DFT results

## C15 LuCo2
DFT-PBEsol results
ρ: 11.60 g cm⁻³
average nearest-neighbor distance ⟨dNN⟩: 2.598 Å
lattice parameter along the a axis: 6.949 Å
average of the 16 shortest interatomic distances from the Lu site: 2.913 Å
lab value: a = 7.123 Å (C15 Cu2Mg type)

## indium gold antimonide (InAu2Sb3) [Imm2, no. 44]
DFT-PBE results
ρ: 8.365 g cm⁻³
average nearest-neighbor distance ⟨dNN⟩: 2.743 Å
lattice parameter along the a axis: 4.390 Å
cell parameter along the b axis: 9.925 Å
c-axis length: 7.964 Å
average of the 4 shortest interatomic distances from the Au site: 2.752 Å

## wurtzite InP [P63mc, no. 186]
DFT-PBE results
ρ: 4.589 g cm⁻³
average nearest-neighbor distance ⟨dNN⟩: 2.576 Å
lattice parameter along the a axis: 4.203 Å
c-axis length: 6.896 Å
average of the 4 shortest interatomic distances from the P site: 2.578 Å
lab value: InP (F-43m): density 4.787 g/cm³ (300 K); InP (P63mc): a = 4.142, c = 6.801 Å (nanostructure, X-ray diffraction)

## BaPO3 [P21/c, no. 14]
DFT-PBEsol results
ρ: 4.144 g cm⁻³
average nearest-neighbor distance ⟨dNN⟩: 1.770 Å
lattice parameter along the a axis: 6.168 Å
cell parameter along the b axis: 6.763 Å
c-axis length: 9.933 Å
lattice parameter β (conventional cell): 123.2 deg

## Sn2GePb [Pmm2, no. 25]
DFT-PBE results
ρ: 6.168 g cm⁻³
average nearest-neighbor distance ⟨dNN⟩: 2.785 Å
lattice parameter along the a axis: 4.581 Å
cell parameter along the b axis: 4.628 Å
c-axis length: 6.568 Å
average of the 4 shortest interatomic distances from the Pb site: 2.858 Å

## Ta2C3 [Pnma]
DFT-PBEsol results
ρ: 12.37 g cm⁻³
average nearest-neighbor distance ⟨dNN⟩: 1.836 Å
lattice parameter along the a axis: 9.301 Å
cell parameter along the b axis: 3.085 Å
c-axis length: 7.447 Å
mean first-shell distance ⟨R⟩ for the C site: 2.115 Å

## TiO2 [P3221]
DFT-PBEsol results
ρ: 2.253 g cm⁻³
average nearest-neighbor distance ⟨dNN⟩: 1.806 Å
lattice parameter along the a axis: 5.705 Å
c-axis length: 6.265 Å
shortest Ti–X distance (X any atom): 1.806 Å
lab value: TiO2 (α): density 4.14 g/cm³

## LaYOsMg intermetallic [F-43m, no. 216]
DFT-PBEsol results
ρ: 8.035 g cm⁻³
average nearest-neighbor distance ⟨dNN⟩: 3.096 Å
lattice parameter along the a axis: 7.151 Å
average of the 8 shortest interatomic distances from the La site: 3.096 Å

## LiLaGeP2 [Pmmm, no. 47]
DFT-PBEsol results
ρ: 4.953 g cm⁻³
average nearest-neighbor distance ⟨dNN⟩: 2.600 Å
lattice parameter along the a axis: 3.946 Å
cell parameter along the b axis: 4.053 Å
c-axis length: 5.878 Å
average of the 8 shortest interatomic distances from the Ge site: 2.748 Å

## In2GaAlS6 [Cm]
DFT-PBEsol results
ρ: 4.162 g cm⁻³
average nearest-neighbor distance ⟨dNN⟩: 2.386 Å
lattice parameter along the a axis: 15.54 Å
cell parameter along the b axis: 3.740 Å
c-axis length: 7.298 Å
lattice parameter β (conventional cell): 102.6 deg

## strontium hydride (SrH2) [Fm-3m, no. 225]
DFT-PBEsol results
ρ: 3.054 g cm⁻³
average nearest-neighbor distance ⟨dNN⟩: 2.511 Å
lattice parameter along the a axis: 5.798 Å
average of the 4 shortest interatomic distances from the H site: 2.511 Å
lab value: SrH2 (distorted PbCl2 type, Pnma): density 3.27 g/cm³

## HfGeSi [C2/c]
DFT-PBEsol results
ρ: 9.389 g cm⁻³
average nearest-neighbor distance ⟨dNN⟩: 2.659 Å
lattice parameter along the a axis: 5.083 Å
cell parameter along the b axis: 8.669 Å
c-axis length: 5.152 Å
lattice parameter β (conventional cell): 119.5 deg

## NbGa3 [I4/mmm]
DFT-PBE results
ρ: 7.796 g cm⁻³
average nearest-neighbor distance ⟨dNN⟩: 2.705 Å
lattice parameter along the a axis: 3.825 Å
c-axis length: 8.796 Å
average of the 12 shortest interatomic distances from the Ga site: 2.844 Å
lab value: a = 3.803 Å

## VSe2 [P-3m1]
PBE+D3(BJ) results
ρ: 6.135 g cm⁻³
average nearest-neighbor distance ⟨dNN⟩: 2.474 Å
lattice parameter along the a axis: 3.305 Å
c-axis length: 5.976 Å
average of the 6 shortest interatomic distances from the V site: 2.474 Å
lab value: a = 3.356, c = 6.15 Å (C6)

## ordered Mg0.5Cd0.25Zn0.25O [P3m1, no. 156], P3m1 atomic arrangement with 10% mixed pairs
DFT-PBE results
ρ: 4.509 g cm⁻³
average nearest-neighbor distance ⟨dNN⟩: 2.014 Å
lattice parameter along the a axis: 3.360 Å
c-axis length: 21.88 Å

## Pb3SSeTe [I4mm]
DFT-PBEsol results
ρ: 8.116 g cm⁻³
average nearest-neighbor distance ⟨dNN⟩: 2.937 Å
lattice parameter along the a axis: 4.358 Å
c-axis length: 18.53 Å
mean first-shell distance ⟨R⟩ for the Pb site: 3.066 Å

## chalcopyrite CuGaS2 [I-42d]
DFT-PBEsol results
ρ: 4.406 g cm⁻³
average nearest-neighbor distance ⟨dNN⟩: 2.285 Å
lattice parameter along the a axis: 5.310 Å
c-axis length: 10.55 Å
average of the 4 shortest interatomic distances from the S site: 2.295 Å
lab value: density 4.45 g/cm³ (single crystal), a = 5.34 Å (chalcopyrite, X-ray diffraction)

## lithium silver indium selenide (LiAgIn2Se4) [I-4, no. 82]
DFT-PBEsol results
ρ: 5.171 g cm⁻³
average nearest-neighbor distance ⟨dNN⟩: 2.556 Å
lattice parameter along the a axis: 6.011 Å
c-axis length: 11.74 Å
average of the 4 shortest interatomic distances from the Se site: 2.583 Å

## CuGeAlAs2 [Pmmm, no. 47]
DFT-PBE results
ρ: 5.100 g cm⁻³
average nearest-neighbor distance ⟨dNN⟩: 2.590 Å
lattice parameter along the a axis: 3.664 Å
cell parameter along the b axis: 3.798 Å
c-axis length: 7.324 Å
average of the 8 shortest interatomic distances from the Ge site: 2.656 Å

## Pt2BeGa [Fm-3m]
DFT-PBEsol results
ρ: 14.84 g cm⁻³
average nearest-neighbor distance ⟨dNN⟩: 2.573 Å
lattice parameter along the a axis: 5.943 Å
average of the 8 shortest interatomic distances from the Be site: 2.573 Å

## spinel MnRh2O4, (001) in-plane biaxial strain of -1.2%
DFT-PBEsol results
ρ: 6.987 g cm⁻³
average nearest-neighbor distance ⟨dNN⟩: 2.015 Å
minimum first-shell distance around Rh: 2.038 Å
largest Rh–ligand distance in the first coordination shell: 2.045 Å
ε⊥ (normal to the (001) plane): 1.534 %

## TiOS [P3m1, no. 156]
rev-vdW-DF2 results
ρ: 3.488 g cm⁻³
average nearest-neighbor distance ⟨dNN⟩: 2.132 Å
lattice parameter along the a axis: 3.170 Å
c-axis length: 5.248 Å
average of the 6 shortest interatomic distances from the Ti site: 2.206 Å

## PbMgSeTe [P3m1]
DFT (LDA) results
ρ: 5.526 g cm⁻³
average nearest-neighbor distance ⟨dNN⟩: 2.727 Å
lattice parameter along the a axis: 4.234 Å
c-axis length: 8.481 Å
average of the 4 shortest interatomic distances from the Mg site: 2.617 Å

## La2TiBiO6 [P4/mmm]
DFT-PBE results
ρ: 6.944 g cm⁻³
average nearest-neighbor distance ⟨dNN⟩: 2.200 Å
lattice parameter along the a axis: 5.918 Å
c-axis length: 4.306 Å
average of the 6 shortest interatomic distances from the Bi site: 2.224 Å

## ordered Hf0.5Zr0.5SiO4 [Pmmm, no. 47]
DFT-r2SCAN results
ρ: 6.015 g cm⁻³
average nearest-neighbor distance ⟨dNN⟩: 1.891 Å
lattice parameter along the a axis: 2.964 Å
cell parameter along the b axis: 6.433 Å
c-axis length: 6.572 Å
average of the 6 shortest interatomic distances from the Zr site: 2.023 Å

## LaReZn2 [P4/mmm]
DFT-PBEsol results
ρ: 10.39 g cm⁻³
average nearest-neighbor distance ⟨dNN⟩: 2.639 Å
lattice parameter along the a axis: 3.391 Å
c-axis length: 6.336 Å
average of the 8 shortest interatomic distances from the Re site: 2.678 Å

## In6GaNAs6 [R3m, no. 160]
DFT-r2SCAN results
ρ: 5.553 g cm⁻³
average nearest-neighbor distance ⟨dNN⟩: 2.519 Å
lattice parameter along the a axis: 4.197 Å
c-axis length: 71.86 Å
average of the 4 shortest interatomic distances from the N site: 2.385 Å

## Hf3GeO8 [P2/m, no. 10]
DFT-r2SCAN results
ρ: 8.748 g cm⁻³
average nearest-neighbor distance ⟨dNN⟩: 1.994 Å
lattice parameter along the a axis: 4.709 Å
cell parameter along the b axis: 3.142 Å
c-axis length: 9.443 Å
lattice parameter β (conventional cell): 90.90 deg

## C15 ScNi2
DFT-PBE results
ρ: 6.519 g cm⁻³
average nearest-neighbor distance ⟨dNN⟩: 2.586 Å
lattice parameter along the a axis: 6.916 Å
average of the 16 shortest interatomic distances from the Sc site: 2.899 Å
lab value: a = 6.926 Å (diffraction)

## SiWO5 [Pm]
DFT-PBE results
ρ: 4.935 g cm⁻³
average nearest-neighbor distance ⟨dNN⟩: 1.746 Å
lattice parameter along the a axis: 5.107 Å
cell parameter along the b axis: 3.290 Å
c-axis length: 6.330 Å
lattice parameter β (conventional cell): 112.6 deg

## SnGa intermetallic [P63mc, no. 186]
DFT-PBEsol results
ρ: 5.652 g cm⁻³
average nearest-neighbor distance ⟨dNN⟩: 2.608 Å
lattice parameter along the a axis: 4.030 Å
c-axis length: 7.874 Å
average of the 4 shortest interatomic distances from the Ga site: 2.661 Å

## KIF2 [R-3m, no. 166]
DFT-PBEsol results
ρ: 3.620 g cm⁻³
average nearest-neighbor distance ⟨dNN⟩: 2.223 Å
lattice parameter along the a axis: 5.883 Å
c-axis length: 9.367 Å
average of the 2 shortest interatomic distances from the K site: 2.580 Å